DFT results

According to PET-OMat-S (machine-learned potential), orthorhombic ordered InAs0.4Sb0.6 in Imm2, orthorhombic (-1.5% biaxial strain in the (001) plane) has a lowest ω_opt(Γ) (< 0 if imaginary) of 31.25 cm^-1.
According to MS0, tetragonal Pd2 Sr1 Zr1 in P4/mmm, tetragonal has a DOS within ~0.2 eV of EF of 0.613 states/eV per atom.
According to PET-OMAD-S (machine-learned potential), monoclinic As1 Ba4 Bi1 Hg2 Sb2 in Pm, monoclinic has a K0 of 29 GPa.
At the rVV10 level, monoclinic In2 Ni1 S4 in C2/m, monoclinic shows a net magnetic moment μ of 0.00 μB/atom.
According to r2SCAN, orthorhombic Li1 Ni2 P2 in Fmmm, orthorhombic has a mean atomic volume of 12.7 Å³ per atom. Measurements on Li1 Ni2 P2 (I4/mmm) find a volume of 13.04 Å³/atom (diffraction).
At the r2SCAN level, trigonal Al1 As3 Ga2 in P3m1, trigonal (at 4 GPa) (remark: doubtful: two programs disagree under PBEsol) shows a phonon thermal conductivity along the c-axis at room temperature of 36.04 W/(m·K).
According to PET-OMat-S (machine-learned potential), triclinic Ag2 Br2 Hg1 I2 in P1, triclinic has a lowest ω_opt(Γ) (< 0 if imaginary) of 26.00 cm^-1.
According to PBEsol, cubic Be1 O1 in Fm-3m, cubic has an E_form of -2.40 eV/atom. Measurements on Be1 O1 (hexagonal, P63mc) find a formation enthalpy of -610.9 kJ/mol (293 K).
According to LDA, cubic Hg1 Pb3 Se4 in P-43m, cubic has a mean atomic volume of 34.7 Å³ per atom.
At the PBEsol level, cubic Cu1 Ni1 Sc1 Zn1 in F-43m, cubic shows an E_form of -0.33 eV/atom.
At the LDA level, rhombohedral Co1 Ge2 Pt1 Si2 in R-3m, rhombohedral shows a calculated band gap of 0.00 eV.
According to PBEsol, orthorhombic Cu2 Y3 in Cmmm, orthorhombic has an E_form of -0.16 eV/atom.
According to r2SCAN+D3(BJ), monoclinic In1 S3 Si1 in C2/m, monoclinic has an effective mass of electrons of 0.55 m_e.
At the WC level, Pt2SnPb in P-6m2 shows a mean atomic volume of 21.2 Å³ per atom.
At the SevenNet-0 (machine-learned potential) level, orthorhombic Nb1 P1 Se1 in Immm, orthorhombic shows a mean atomic volume of 18.2 Å³ per atom. Experimentally, it has a volume of 17.15 Å³/atom (diffraction).
According to BEEF-vdW, trigonal F6 Ni1 Pb2 in P-3, trigonal has an effective mass of electrons of 2.82 m_e.
According to PBEsol+DMFT, HfTiGe2 in R-3m has a largest paramagnetic-state d-shell local moment at long times of 0.048 μB, a highest instantaneous on-site magnetic moment of the d electrons of 1.556 μB and a ratio of the quasiparticle effective mass to the band mass of 1.065.
According to r2SCAN, tetragonal Ba1 La4 O10 Sr1 Zn2 in I422, tetragonal has an effective mass of electrons of 0.91 m_e.
At the r2SCAN level, rhombohedral Cl6 Fr1 Pt1 in R-3m, rhombohedral shows a K0 of 13 GPa.
At the PBEsol level, triclinic In1 O1 P1 Se2 Te1 in P1, triclinic shows a lowest ω_opt(Γ) (< 0 if imaginary) of 50.10 cm^-1, a mean electronic dielectric constant ε∞ of 8.143 and a n_avg (long-wavelength limit, mean over directions) of 2.854.
At the r2SCAN+rVV10 level, monoclinic Ga1 La1 Rh1 in C2/m, monoclinic shows a mean atomic volume of 21.1 Å³ per atom.
At the LDA (VWN) level, Y2TiIn2 in Immm shows a DOS within ~0.2 eV of EF of 1.207 states/eV per atom, a spin polarisation near the Fermi level of 10.57 % and a largest local magnetic moment (spin contribution) of 0.731 μB.
At the MACE-MPA-0 (machine-learned potential) level, cubic Ti1 V1 Zn4 in F-43m, cubic (remark: not the ground state) shows a polycrystalline longitudinal sound velocity of 5.617 km/s, a transverse acoustic velocity vT in polycrystalline form of 3.159 km/s and an elastic-constant Debye temperature TD of 428.5 K.
According to MACE-MPA-0 (machine-learned potential), Ni3Sn in P63/mmc (-1.2% uniaxial strain along [1-100]) (remark: without LO-TO splitting) has an ω_max(Γ) of 246 cm^-1.
At the PBEsol level, rhombohedral Cd2 Pb3 Se1 Te4 in R-3m, rhombohedral shows a lowest ω_opt(Γ) (< 0 if imaginary) of 27.52 cm^-1.
At the LDA level, tetragonal Mg1 Pt2 Sc3 in P4/mmm, tetragonal shows an E_form of -0.87 eV/atom.
According to r2SCAN+rVV10, orthorhombic Ni2 Te1 in Cmcm, orthorhombic (+1.5% biaxial strain in the (010) plane) has a mean atomic volume of 17.5 Å³ per atom.
At the r2SCAN level, tetragonal In1 Mg1 Ni2 in P4/mmm, tetragonal shows a ρ0λ within the basal plane of 8.337 10⁻¹⁶ Ω m² and a c-axis resistivity–mean free path product of 7.851 10⁻¹⁶ Ω m².
At the r2SCAN level, ScHfRh2 in Fm-3m shows a lowest ω_opt(Γ) (< 0 if imaginary) of 128.5 cm^-1.
According to HSE06, orthorhombic Fe2 In1 Pb1 in Imm2, orthorhombic has a mean atomic volume of 20.2 Å³ per atom.
At the LDA level, cubic perovskite RbTaO3 (on the lattice of KTaO3) shows a static k value of 108.4. When unstrained RbTaO3 (Pm-3m) is measured, the static permittivity is 1500 (300 K, LCR meter).
According to LDA, trigonal As1 Au1 Pb1 in P3m1, trigonal (on the lattice of AuSbAs) (remark: doubtful) has a mean Fermi velocity ⟨vF⟩ of 10.14 10⁵ m/s.